Calculated properties

When HfZrSe2Te2 (space group Pm) is calculated with PBE+D3(BJ), the unit cell dimension a is 6.351 Å, the length of lattice vector b is 3.795 Å, the cell length c is 6.571 Å, the crystallographic density Dx is 7.159 g/cc, the nearest-neighbor distance averaged over all atoms is 2.734 Å and the lattice angle β of the conventional cell is 90.01 °.

We ran HSE06@PBE on MgTa2O6 (space group P4_2/mnm) and found that its calculated band gap is 4.8 eV. Experiment gives it a band gap of 4.28 eV (absorption edge in optical transmission).

When the (010) facet of ZrRuSi2 (space group Pmc2_1) (14.1 Å film) is calculated with PET-OMat-S (machine-learned potential), the γ_surf is 2.1 J/m2.

We ran GGA-PBEsol on the (11-20) surface of alpha-LiAlO2 (space group R-3m) (8.4 Å film) and found that its valence band maximum below the vacuum level is 5.9 eV.